Computed values

According to CAM-B3LYP, BiAgF4 (I41/amd, No. 141) (+0.8% (001) biaxial strain) has a volume per atom of 16 Å3/atom. According to r2SCAN, ordered Mg0.25Cd0.25Zn0.5Se0.5S0.5 (C2, No. 5) (-2.25% (001) biaxial strain) has a volume per atom of 23 Å3/atom. At the r2SCAN level, ordered Pb2SnSe0.5Te2.5 (P3m1, No. 156) shows a volume per atom of 33 Å3/atom. At the r2SCAN level, Ga3B4As7 (R3m, No. 160) shows a volume per atom of 17 Å3/atom. According to r2SCAN, TiV5 (C2/m) has a volume per atom of 14 Å3/atom. As measured, unstrained ZnAl2O4 (Fd-3m) has a volume of 9.44 Å³/atom (diffraction). At the HSE06 level, zinc aluminate spinel (Fd-3m, No. 227) (-0.75% uniaxial deformation along [110]) shows a volume per atom of 9 Å3/atom. According to vdW-DF2, ordered Hf0.6Zr0.4S0.2Se1.8 (P3m1, No. 156) has a volume per atom of 28 Å3/atom. According to PBEsol, BiLiS2 (R-3m, No. 166) (+1.5% (0001) biaxial strain) has a volume per atom of 21 Å3/atom. According to rVV10, bromine(V) fluoride (BrF5) (Cmc21, No. 36) (at 3 GPa) has a volume per atom of 13 Å3/atom. According to r2SCAN+D3(BJ), BiSb3P4O4 (P1) has a volume per atom of 21 Å3/atom. According to PET-OMAD-S (machine-learned potential), MoNbSi (Fmmm, No. 69) has a volume per atom of 15 Å3/atom. When SbAsO4 (P21/m) is measured, the volume is 14.65 Å³/atom (diffraction). At the HSE06 level, SbAsO4 (I41/a, No. 88) shows a volume per atom of 12 Å3/atom.